Calculated properties

formula & symmetry & case & functional & atomic volume [Å3/atom] & observed \\
\hline
Al7Pt & Fm-3m & - & DFT-LDA & 15.1 & - \\
ZnY3 & P4/mmm & - & PET-OMat-S (machine-learned potential) & 27.9 & - \\
Nb3HfC4 & Pm-3m & - & DFT (PBEsol) & 11.3 & - \\
PdPtSi2 & Pmc21 & - & PET-OMat-S (machine-learned potential) & 15.2 & - \\
HfZnCu2S4 & I-42m & -0.8% biaxial strain in the (001) plane & r2SCAN meta-GGA & 19.6 & - \\
W2Ru3Ir3 & Amm2 & - & SCAN+rVV10 & 13.8 & - \\
Na2FrAsS4 & I-42m & +0.75% biaxial strain in the (100) plane & SCAN & 29.1 & - \\
A15 niobium-three-tin & Pm-3n & -1.6% uniaxial strain along [001] & MACE-MPA-0 (machine-learned potential) & 18.9 & unstrained Nb3Sn (Pm-3n): volume 18.33 Å³/atom (diffraction) \\
osmium tetraphosphide & C222_1 & - & OFR2 & 15.6 & - \\
NiTiHfSi3 & Amm2 & - & DFT (PBEsol) & 14.6 & - \\
sodium auride & Cmcm & - & DFT (PBEsol) & 19.7 & - \\
Cs2Na2OAt2 & I4/mmm & - & SG4 & 36.7 & - \\
ordered Ga0.5In0.5Bi & R3m & - & r2SCAN meta-GGA & 35.3 & - \\
Cs2AuSb & Cmcm & - & PET-OMat-S (machine-learned potential) & 43.8 & - \\
Rh5Pb3 & Cmmm & - & N12 & 17.0 & - \\
Na2InAsI6 & R3 & - & PET-OMAD-S (machine-learned potential) & 37.9 & - \\